Computed values

r2SCAN meta-GGA predicts that rhombohedral ZrVC2 (zirconium vanadium carbide) (R-3m, rhombohedral) has an electronic DOS in a window of about ±0.2 eV centered on the Fermi energy of 0.417 states/eV per atom and an average Fermi velocity of 4.293 10⁵ m/s. PET-OMAD-S (machine-learned potential) gives the (001) surface of rutile GeO2 (P42/mnm, tetragonal) (11.6 Å film) a surface formation energy of 2.12 J/m2. r²SCAN+SOC gives Zn substituting for Sr in rock-salt SrTe (Fm-3m) (1 in 16) (remark: doubtful: it includes the strain energy of another functional's geometry) a substitutional energy of 4.19 eV. HSE06@PBE gives an atomically thin sheet of trigonal InGaSe2 (indium gallium selenide) (P-3m1, trigonal) (3 layers) (remark: doubtful) an E_vac − E_CBM of 4.38 eV. DFT (PBEsol) predicts that a slab cut parallel to the (111) plane of Ag-Au compound Ag3Au (about 9 Å thick, with Al for the outermost Au) has an average nearest-neighbor distance ⟨d_NN⟩ of 2.826 Å, a thickness between the outermost atoms of 7.045 Å and a nearest-neighbor distance between a substituted site and the rest of the film of 2.785 Å. rev-vdW-DF2 predicts that trigonal CSi3 (P3m1, trigonal) has an electronic DOS in a window of about ±0.4 eV centered on the Fermi energy of 0.181 states/eV per atom. PBE0@PBE predicts that the (11-20) surface of trigonal CdZnSe2 (cadmium zinc selenide) (P3m1, trigonal) (4.2 Å film) has a calculated direct gap E_g,dir of 3.958 eV. In the lab, bulk CdZnSe2 (alloy, F-43m) shows a band gap of 2.1 eV (experimental value quoted from Adachi's 2009 compilation). DFT-LDA predicts that the (100) surface of tetragonal rutile VO2 (11.3 Å film) has a total magnetic moment per atom of 0.22 μB/atom. SevenNet-0 (machine-learned potential) gives monoclinic Sc2TiSiO7 (Cm, monoclinic) (remark: without LO-TO splitting) an ω_max(Γ) of 948 cm^-1. WC predicts that neutral Vac(Zn) in tetragonal ZnSb2O6 (P42/mnm, tetragonal) (36-atom cell) (remark: doubtful: the moment doesn't fit the electron count, so bands are partly filled on this k-mesh) has a net μ_spin per cell of 1.375 Bohr magnetons and a highest spin moment of any atom of 0.227 Bohr magnetons. DFT (PBEsol) predicts that the (110) surface of antifluorite Mg2Sn (Fm-3m, cubic) (9.5 Å film) has an E_vac − E_CBM of 3.48 eV. DFT (PBE) gives the (100) surface of ScIn2N3 (Cmc21) (10.7 Å film) a calculated direct gap E_g,dir of 1.301 eV. r²SCAN+D3(BJ)-ATM predicts that trigonal MgZnSSe (P3m1, trigonal) has a volume per atom of 22.5 A^3/atom. DFT-LDA predicts that the (11-20) surface of rhombohedral HfNbCN (R3m, rhombohedral) (7.9 Å film) has a surface formation energy of 3.44 J/m2. DFT (PBE) gives the (11-20) surface of trigonal In2PAs (P3m1, trigonal) (4.3 Å film) an E_vac − E_CBM of 3.53 eV. PBE+D3(BJ) predicts that a sheet of Ti2N2FBr (Pmm2) (1 layer) has a formation energy from the elements of -1.80 eV per atom.